Simulation summary

According to r²SCAN+U+rVV10, cobalt platinum iodide (CoPtI6) (C2) has a magnetization M of 0.00 μB/atom.
At the r²SCAN level, ScMgPd2 (Fm-3m) shows a magnetization M of 0.00 μB/atom.
At the r²SCAN level, Al2Se3 (Cc) shows a magnetization M of 0.00 μB/atom.
At the r²SCAN level, SrOsO4 (Pc) shows a magnetization M of 0.00 μB/atom.
At the r²SCAN+rVV10 level, rubidium manganese zinc arsenide (RbMn2Zn2As3) (P-4m2) shows an E_f of -0.47 eV/atom.
At the r²SCAN level, barium strontium platinum hydride (BaSrPtH6) (C222_1) shows a magnetization M of 0.00 μB/atom.
At the r²SCAN level, lanthanum molybdenum boride (LaMo4B4) (P4_2/n) shows a volume of 13.8 Å³ per atom.
According to HSE06, sodium lithium tin sulfide (NaLiSnS3) (Cc) has a computed minimum vertical gap between the valence and conduction bands of 3.15 eV.
At the HSE06 level, potassium mercury indium oxide (KHgInO3) (P-1) shows a computed minimum vertical gap between the valence and conduction bands of 3.06 eV.
According to r²SCAN, Ru2MnSn (Fm-3m) has a bulk modulus B0 of 204 GPa.
According to r²SCAN, Nb2MoOs intermetallic (Fm-3m) has a computed E_gap of 0.00 eV.
At the r²SCAN level, cubic perovskite SrCoO3 (Pm-3m) shows a spontaneous volume magnetostriction ωs relative to the non-magnetic state of 2.93 % and a magnetic deformation ΣM of 0.56 %.
At the r²SCAN level, rubidium aluminum carbide (RbAlC4) (P6_222) shows a magnetization M of 0.00 μB/atom.
According to r²SCAN+rVV10, Cu2AsS6 (Pnnm) has a volume of 17.6 Å³ per atom.
At the GGA-PBE level, HoB2C2 (P4/mbm) shows a G-modulus of 126.8 GPa and an E of 309 GPa.
According to HSE06, silver bismuth oxide (AgBiO2) (P2_1/m) has a magnetization M of 0.00 μB/atom.
According to r²SCAN+rVV10, RbLa2AsS2 (P-3m1) has a calculated density of 4.61 g cm⁻³, a decomposition energy ΔEd (compound minus competing phases) of 4 meV/atom and an atomization energy per atom of 5.15 eV/atom.
When MnFe2O4 (cubic, Fd-3m) is measured, the formation enthalpy is -1228.8 kJ/mol (298 K). According to r²SCAN, manganese iron oxide (MnFe2O4) (R3m) has an E_f of -1.77 eV/atom.
According to r²SCAN, NbSeBr (P-1) (spin-restricted) has a calculated density of 5.46 g cm⁻³ and an atomization energy per atom of 4.50 eV/atom.
At the r²SCAN level, NaSbO3 (Imma) shows a magnetization M of 0.00 μB/atom.
At the r²SCANh level, PbCuO2Br (P21/m) shows a largest atom-resolved magnetic moment of 0.10 Bohr magnetons and a saturation magnetic polarisation Js of 0.03 T.
At the GGA-PBE level, Mg2PtSi (P63/mmc) shows an E_f of -0.44 eV/atom.
According to r²SCAN, Lu2TaO4(AsO4) (I-4) has a decomposition energy ΔEd (compound minus competing phases) of 5 meV/atom.
Measurements on KCN (Fm-3m) find a formation enthalpy of -0.3888 eV/atom (298 K). At the r²SCAN level, KCN (P21/m) shows an E_f of -0.35 eV/atom.
Experimentally, Mg(ClO4)2 (P21/c) has a density of 2.6 g/cm³ (298 K). According to r²SCAN, Mg(ClO4)2 (P2_1/c) has a calculated density of 2.50 g cm⁻³, a decomposition energy ΔEd (compound minus competing phases) of 84 meV/atom and an atomization energy per atom of 2.98 eV/atom.
At the r²SCAN level, Be2B9N9 (R3m) shows an E_f of -1.07 eV/atom.
According to r²SCAN+rVV10, BaMnBeAs2 (P4/nmm) has an E_f of -0.88 eV/atom.
According to HSE06, MnI2 (P-3m1) has a band gap narrowing due to parallel spin alignment (HSE06) of 0.52 eV and a HSE06 energy gap of the FM spin configuration of 3.10 eV.
At the rev-vdW-DF2 level, LiSnCl3 (R3c) shows a computed minimum vertical gap between the valence and conduction bands of 3.62 eV.
According to r²SCAN, GeRuO4 (I4_1md) has a decomposition energy ΔEd (compound minus competing phases) of 5 meV/atom.
Experiment gives LaNbO4 (monoclinic fergusonite, C2/c) a band gap of 4.35 eV (powder, UV-vis diffuse reflectance). According to HSE06, tetragonal LaNbO4 has a computed E_gap of 5.87 eV.
According to HSE06, bismuth hafnium sulfide (Bi2Hf2S7) (P-3m1) has a computed minimum vertical gap between the valence and conduction bands of 1.91 eV.